Calculated properties

When unstrained CdS (sphalerite, F-43m) is measured, the band gap is 2.42 eV (298 K).
Task: estimate the DFT (r2SCAN) result for zinc-blende CdS (F-43m) (-1% uniaxial strain along [001]).
Answer: calculated min. direct gap 1.491 eV

Task: estimate the PET-OMat-S (machine-learned potential) result for Cd3 Ta1 (Pm-3m, cubic).
Answer: polycrystalline longitudinal sound velocity 3.866 km/s, transverse wave speed cT in a polycrystalline solid 2.074 km/s and θD^el 254.3 K

Task: estimate the mBJ result for ordered ScGa₀.₅Al₀.₅Se₃ (Cm, monoclinic).
Answer: directionally averaged hole effective mass (harmonic mean) 1.167 m_e

Q: What does DFT (PBE) give for CO2 (Fm-3m)?
A: The electronic DOS in a window of about ±0.2 eV centered on the Fermi energy is 0.640 states/eV per atom and the average Fermi velocity is 4.052 10⁵ m/s.

Q: What does hybrid DFT (HSE06) give for Al2InGaO6 (P-6m2) (on the lattice of Sc2InGaO6)?
A: The calculated min. direct gap is 2.774 eV.

Experiment gives unstrained SrTiO3 (Pm-3m) a volume of 11.85 Å³/atom (diffraction).
Q: What does DFT (PBEsol) give for cubic SrTiO₃ (Pm-3m, cubic) (biaxially strained by -1.5% in the (111) plane)?
A: The V/N is 11.6 Å³/atom.

Q: What does rev-vdW-DF2 give for Ge1 Se1 Te1 Zn1 (P-6m2, hexagonal)?
A: The calculated band gap is 0.00 eV.

Task: estimate the DFT (PBE) result for a sheet of ZrTiSn2S8 (+0.75% biaxial strain in its plane).
Answer: directionally averaged hole effective mass (harmonic mean) 0.712 m_e, strain energy per atom 1.049 meV/atom and average in-plane stress (tensile positive) 0.569 N/m

Task: estimate the DFT (PBE) result for Hg2SSe (P3m1) (+1.5% uniaxial strain along [0001]).
Answer: strain energy per atom 1.174 meV/atom and tension-positive uniaxial stress 0.878 GPa

Task: estimate the DFT (PBE) result for Nb1 O5 V1 (Cm, monoclinic).
Answer: V/N 13.5 Å³/atom

Task: estimate the DFT (PBE) result for ordered AlP₀.₂₅As₀.₂₅Sb₀.₅ (R3m, rhombohedral).
Answer: calculated band gap 0.40 eV

Q: What does DFT (PBEsol) give for Ba2 O6 Sn1 Ti1 (P4mm, tetragonal) (sheared by +4.5% between the [001] and [100] axes)?
A: The strain energy per atom is 8.452 meV/atom and the shear stress component is 4.489 GPa.

Q: What does GW (G0W0 from LDA) give for Ca1 Mg2 Sb2 (P-3m1, trigonal)?
A: The calculated band gap is 1.36 eV.

Experiment gives VC (Fm-3m) a volume of 9.14 Å³/atom (diffraction).
Q: What does DFT (r2SCAN) give for rock-salt VC (Fm-3m, cubic)?
A: The V/N is 8.9 Å³/atom.

Task: estimate the DFT (PBEsol) result for Se6 Sn1 Ta3 (P6₃/mcm, hexagonal).
Answer: V/N 23.3 Å³/atom

Experiment gives SrRuO3 (Pnma) a volume of 12.08 Å³/atom (diffraction).
Task: estimate the DFT (PBE) result for tetragonal SrRuO₃ (I4/mcm, tetragonal).
Answer: V/N 12.4 Å³/atom